| formula | symmetry | case | functional | volume [Å³ per atom] | lab value |
|---|---|---|---|---|---|
| PtTiNb2S8 | P3m1 | -1.2% biaxial strain in the (0001) plane | r2SCAN+D3(BJ) | 19.0 | - |
| Rh2Re | Cmcm, no. 63 | -1% biaxial strain in the (010) plane | r2SCAN meta-GGA | 13.7 | - |
| ferruccite (NaBF4) | Cmcm, no. 63 | at 1.5 GPa | r2SCAN+D4 | 11.0 | NaBF4 (Cmcm) at ambient pressure: volume = 12.11 Å³/atom (diffraction) |
| Fe2In3 | P-3m1 | - | r2SCAN meta-GGA | 19.2 | - |
| Sn4SSe3 | R-3m | - | HSE06 hybrid DFT | 26.5 | - |
| Sn5Ge4Si | Imm2 | - | GFN1-xTB (tight binding) | 28.1 | - |
| ZnAuCsTe2 | Cmme, no. 67 | - | BEEF-vdW | 37.5 | - |
| In4P3Sb | I-42m, no. 121 | - | GGA-PBEsol | 27.4 | - |
| AlAu3Ag | Cm, no. 8 | - | GGA-PBEsol | 16.5 | - |
| chalcopyrite CdGeAs2 | - | -1.5% uniaxial strain along [110] | AM05 | 25.1 | - |
| TaMnPt2 | Fmmm | - | r2SCAN meta-GGA | 15.2 | - |
| Ti3Sb | Pm-3m | - | BEEF-vdW | 17.9 | Ti3Sb (Pm-3n): volume = 17.76 Å³/atom (diffraction) |
| BAl2PAs2 | I-4m2, no. 119 | - | r2SCAN+D3(BJ) | 18.8 | - |
| CoB | Pnma, no. 62 | +1.6% biaxial strain in the (001) plane | rev-vdW-DF2 | 7.8 | unstrained CoB (Pnma): volume = 7.86 Å³/atom (diffraction) |
| B20 NiSi | P213 | -1.2% uniaxial strain along [111] | r2SCAN meta-GGA | 11.1 | unstrained NiSi (Pnma): volume = 12.10 Å³/atom (diffraction) |
| TiCu3 | Pmmn | -3% uniaxial strain along [010] | PET-OMAD-S (machine-learned potential) | 12.3 | - |
| In3BAsSb3 | Pm | - | MACE-MPA-0 (machine-learned potential) | 29.7 | - |
| GaCuBeSe3 | Cm, no. 8 | - | r2SCAN meta-GGA | 20.2 | - |
| BiCaAsO6 | P312, no. 149 | +0.5% biaxial strain in the (11-20) plane | MACE-MPA-0+D3(BJ) (machine-learned potential) | 13.4 | - |
| Sc2InN3 | Immm | at 15 GPa | HSE06 hybrid DFT | 11.0 | - |
| Pt3Mg2As | R-3m, no. 166 | - | rev-vdW-DF2 | 17.0 | - |
| Cu3N | Pm-3m, no. 221 | - | HSE06 hybrid DFT | 13.9 | volume = 13.87 Å³/atom (diffraction) |
| NiAgIn4 | P4/mmm | - | GGA-PBEsol | 21.2 | - |
| Hf4RhCu | P4/mmm | - | r2SCAN meta-GGA | 18.6 | - |